DFT results

PtAuAg2 in R-3m, -1.2% uniaxial strain along [0001] | EAM (force field) | V/N 16 Å³/atom
K2BaIrO5 in Immm, (001) biaxial strain, ε = +0.5% | DFT-r2SCAN | V/N 16 Å³/atom
InGaO3 in Cmc21, (010) biaxial strain, ε = +2% | SevenNet-l3i5+D3(BJ) (machine-learned potential) | V/N 13 Å³/atom [observed: unstrained InGaO3 (P63/mmc): volume = 11.42 Å³/atom (diffraction)]
ordered Rb0.5Na2.5As in Immm, (010) biaxial strain, ε = -0.5% | DFT-HSE06 | V/N 32 Å³/atom
Ba2SrScO6 in Fm-3m, pressurized to 6 GPa | OFR2 | V/N 15 Å³/atom
TiTaO4 in I41/a, pressurized to 20 GPa | DFT-r2SCAN | V/N 10 Å³/atom
La6CuAuAl6Si4 in P-62m, (0001) biaxial strain, ε = +4.5% | DFT-PBEsol | V/N 23 Å³/atom
Sr3Al3Si2SbO14 in P321 | DFT-PBEsol | V/N 13 Å³/atom
TiSn3SSe7 in P3m1, at 1 GPa | PET-MAD-S 1.6+D3(BJ) (machine-learned potential) | V/N 24 Å³/atom
Pt3SSe5 in P31m, under uniaxial strain of +0.5% in the [11-20] direction | rev-vdW-DF2 | V/N 20 Å³/atom
Cu2HgGeTe4 in Aem2 | DFT-PBEsol | V/N 28 Å³/atom
La3CuZrS7 in P63, -1.2% biaxial strain in the (10-10) plane | DFT-HSE06 | V/N 24 Å³/atom
NaZnCoH6 in P312 | DFT-r2SCAN | V/N 9 Å³/atom
La2W2C3 in C2/m | DFT-r2SCAN | V/N 17 Å³/atom
ordered Cs0.5Na0.5Te0.5Se0.5 in P3m1 | sX-LDA | V/N 37 Å³/atom
RbCl3 in R-3m | PET-OMAD-S (machine-learned potential) | V/N 42 Å³/atom